LaGe5 (Immm): theory against experiment

Superconducting temperature: lab: 7 K (by magnetic susceptibility and resistivity, on a powder) | calculated: anisotropic Eliashberg theory in PBEsol 5.8 K; isotropic Eliashberg theory in PBEsol 5.6 K; r2SCAN 7.7 K; r2SCAN, by McMillan's formula 7.8 K; r2SCAN, by Allen and Dynes formula 8.4 K
Band gap: lab: 0 eV (a metal, no gap) | calculated: AM05 0.00 eV; r2SCAN+rVV10 0.00 eV; vdW-DF3-opt1 0.00 eV; HSE06 0.00 eV; PBEsol 0.00 eV; SOGGA11 0.00 eV; LDA 0.00 eV; vdW-DF-cx 0.00 eV; r2SCAN 0.00 eV; r2SCAN+SOC 0.00 eV